DFT results

1. rock-salt YSe [Fm-3m], at 0.5 GPa: GGA-PBEsol length of lattice vector a 5.681 Å, density ρ 6.082 g/cm^3, average nearest-neighbour interatomic distance 2.841 Å, shortest Y nearest-neighbour distance 2.841 Å, longest Y bond length in the first coordination shell 2.841 Å, volumetric change -0.561 %; vs experimental value: YSe (rock-salt, Fm-3m) at ambient pressure: a = 5.71 Å
2. Ti2RuIrO8 [Cmm2], -3% uniaxial strain along [010]: GGA-PBE length of lattice vector a 6.548 Å, unit cell dimension b 6.393 Å, lattice constant c 6.104 Å, density ρ 6.720 g/cm^3, average nearest-neighbour interatomic distance 1.938 Å, shortest Ti nearest-neighbour distance 1.924 Å
3. Ti$_{2}$Nb$_{2}$CN$_{3}$ [Pmmm, #47], +2% equibiaxial strain in (100): GGA-PBEsol length of lattice vector a 3.018 Å, unit cell dimension b 4.397 Å, lattice constant c 6.257 Å, density ρ 6.713 g/cm^3, average nearest-neighbour interatomic distance 2.162 Å, shortest Nb nearest-neighbour distance 2.136 Å
4. Ag7In3 [P3m1], -0.8% uniaxial strain along [0001]: GGA-PBE (remark: doubtful: the k-mesh, or the interpolation on it, may be too coarse) length of lattice vector a 3.061 Å, lattice constant c 24.94 Å, density ρ 9.025 g/cm^3, average nearest-neighbour interatomic distance 2.955 Å, shortest In nearest-neighbour distance 3.031 Å, longest In bond length in the first coordination shell 3.727 Å
5. MnNbS4 [Amm2]: rev-vdW-DF2 length of lattice vector a 11.75 Å, unit cell dimension b 3.292 Å, lattice constant c 5.590 Å, density ρ 4.240 g/cm^3, average nearest-neighbour interatomic distance 2.384 Å, shortest Nb nearest-neighbour distance 2.457 Å
6. ordered W$_{0.5}$Mo$_{0.5}$O$_{3}$, 2D sheet: GGA-PBE length of lattice vector a 3.737 Å, unit cell dimension b 3.776 Å, average nearest-neighbour interatomic distance 1.805 Å, thickness between the outermost atoms 6.482 Å, shortest Mo nearest-neighbour distance 1.673 Å, longest Mo bond length in the first coordination shell 1.673 Å
7. hexagonal La2O2S [P-3m1], +2.4% uniaxial strain along [0001]: GGA-PBEsol length of lattice vector a 3.989 Å, lattice constant c 7.036 Å, density ρ 5.853 g/cm^3, average nearest-neighbour interatomic distance 2.521 Å, shortest La nearest-neighbour distance 2.393 Å, longest La bond length in the first coordination shell 2.440 Å; vs experimental value: unstrained La2O2S (P-3m1): density 5.87 g/cm³ (293 K); unstrained La2O2S (hexagonal, P-3m1): a = 4.051, c = 6.943 Å
8. vanadium monoselenide [Cmcm, #63], +1% equibiaxial strain in (001): GGA-PBEsol length of lattice vector a 3.816 Å, unit cell dimension b 6.012 Å, lattice constant c 5.871 Å, density ρ 6.406 g/cm^3, average nearest-neighbour interatomic distance 2.555 Å, shortest Se nearest-neighbour distance 2.555 Å
9. Ag2Cu3NiSn2 [Pm], -4.5% uniaxial strain along [010]: GGA-PBE length of lattice vector a 5.706 Å, unit cell dimension b 4.241 Å, lattice constant c 5.941 Å, density ρ 9.094 g/cm^3, average nearest-neighbour interatomic distance 2.645 Å, shortest Ni nearest-neighbour distance 2.619 Å
10. FeCoSeTe [Pmm2, #25], -1.5% equibiaxial strain in (001): rev-vdW-DF2 length of lattice vector a 3.659 Å, unit cell dimension b 3.667 Å, lattice constant c 5.729 Å, density ρ 6.942 g/cm^3, average nearest-neighbour interatomic distance 2.331 Å, shortest Te nearest-neighbour distance 2.462 Å
11. ordered Hf$_{0.25}$Ti$_{0.75}$Si [Pm, #6], -3% equibiaxial strain in (001): GGA-PBE length of lattice vector a 4.927 Å, unit cell dimension b 3.570 Å, lattice constant c 6.834 Å, density ρ 6.002 g/cm^3, average nearest-neighbour interatomic distance 2.463 Å, shortest Si nearest-neighbour distance 2.365 Å
12. CdMnO$_{2}$ [R$\bar{3}$m, #166], +2.25% equibiaxial strain in (0001): GGA-PBE (remark: not the ground state) length of lattice vector a 3.338 Å, lattice constant c 15.74 Å, density ρ 6.538 g/cm^3, average nearest-neighbour interatomic distance 2.295 Å, shortest Mn nearest-neighbour distance 2.255 Å, longest Mn bond length in the first coordination shell 2.255 Å
13. ScBN$_{2}$ [C2/m, #12], +2.4% equibiaxial strain in (001): GGA-PBE length of lattice vector a 11.47 Å, unit cell dimension b 2.767 Å, lattice constant c 5.397 Å, density ρ 3.616 g/cm^3, average nearest-neighbour interatomic distance 1.679 Å, shortest N nearest-neighbour distance 1.428 Å
14. bismuth ferrite [R3c, #161], +0.5% equibiaxial strain in (0001): GGA-PBEsol (remark: not the ground state) length of lattice vector a 5.487 Å, lattice constant c 13.31 Å, density ρ 8.980 g/cm^3, average nearest-neighbour interatomic distance 2.034 Å, shortest Bi nearest-neighbour distance 2.372 Å, longest Bi bond length in the first coordination shell 2.439 Å; vs experimental value: unstrained BiFeO3 (R3c): density 8.31 g/cm³ (polycrystal, pycnometer); unstrained BiFeO3 (R3c): a = 5.58, c = 13.872 Å (295 K, diffraction)
15. Ge$_{5}$Si$_{6}$ [C2/c, #15], pressurized to 6 GPa: GGA-PBEsol length of lattice vector a 8.762 Å, unit cell dimension b 7.334 Å, lattice constant c 11.33 Å, density ρ 4.865 g/cm^3, average nearest-neighbour interatomic distance 2.445 Å
16. HfReS$_{2}$Se$_{2}$ [P3m1, #156], +1.5% equibiaxial strain in (0001): PBE+D3(BJ) length of lattice vector a 3.482 Å, lattice constant c 12.03 Å, density ρ 7.710 g/cm^3, average nearest-neighbour interatomic distance 2.523 Å, shortest Hf nearest-neighbour distance 2.534 Å, longest Hf bond length in the first coordination shell 2.660 Å
17. Pb$_{6}$SeS$_{5}$ [C2/m, #12], -1.5% equibiaxial strain in (010): GGA-PBE length of lattice vector a 7.290 Å, unit cell dimension b 12.97 Å, lattice constant c 7.291 Å, density ρ 7.575 g/cm^3, average nearest-neighbour interatomic distance 2.965 Å, shortest S nearest-neighbour distance 2.920 Å
18. manganese aluminum boride MAB phase: GGA-PBE length of lattice vector a 2.893 Å, unit cell dimension b 11.07 Å, lattice constant c 2.830 Å, density ρ 5.807 g/cm^3, average nearest-neighbour interatomic distance 2.007 Å, shortest Al nearest-neighbour distance 2.281 Å; vs experimental value: a = 2.922, b = 11.072, c = 2.897 Å (powder XRD, on the paper's own axes)
19. Sn$_{2}$GeSiO$_{8}$ [R3m, #160]: r2SCAN meta-GGA length of lattice vector a 5.826 Å, lattice constant c 28.63 Å, density ρ 2.759 g/cm^3, average nearest-neighbour interatomic distance 1.704 Å
20. PbCd2SeTe2 [Cm]: r2SCAN meta-GGA length of lattice vector a 16.49 Å, unit cell dimension b 4.660 Å, lattice constant c 11.18 Å, density ρ 5.978 g/cm^3, average nearest-neighbour interatomic distance 2.795 Å, angle β between the conventional lattice vectors a and c 97.68 degrees
21. IrCo$_{3}$Si$_{4}$ [R3, #146], uniaxial [0001] strain of -1%: GGA-PBE length of lattice vector a 6.423 Å, lattice constant c 7.784 Å, density ρ 8.623 g/cm^3, average nearest-neighbour interatomic distance 2.341 Å, shortest Co nearest-neighbour distance 2.308 Å, longest Co bond length in the first coordination shell 2.816 Å
22. CoPt$_{5}$GeSi$_{5}$ [Pm, #6]: GGA-PBE length of lattice vector a 6.036 Å, unit cell dimension b 3.407 Å, lattice constant c 8.444 Å, density ρ 11.94 g/cm^3, average nearest-neighbour interatomic distance 2.426 Å, angle β between the conventional lattice vectors a and c 92.05 degrees
23. α-lithium oxide, -0.8% equibiaxial strain in (111): GGA-PBEsol length of lattice vector a 4.568 Å, density ρ 2.083 g/cm^3, average nearest-neighbour interatomic distance 1.973 Å, shortest O nearest-neighbour distance 1.973 Å, longest O bond length in the first coordination shell 1.993 Å, lattice strain perpendicular to the (111) planes 0.431 %; vs experimental value: unstrained Li2O (Fm-3m): density 2013 kg/m³ (298 K); unstrained Li2O (cF12, Fm-3m): a = 4.63 Å
24. hexagonal barium titanium sulfide [P6$_{3}$/mmc, #194]: GGA-PBE length of lattice vector a 6.808 Å, lattice constant c 5.845 Å, density ρ 3.982 g/cm^3, average nearest-neighbour interatomic distance 2.629 Å, shortest S nearest-neighbour distance 2.436 Å, longest S bond length in the first coordination shell 2.436 Å; vs experimental value: a = 6.743, c = 5.832 Å (2H-BaNiO3 type)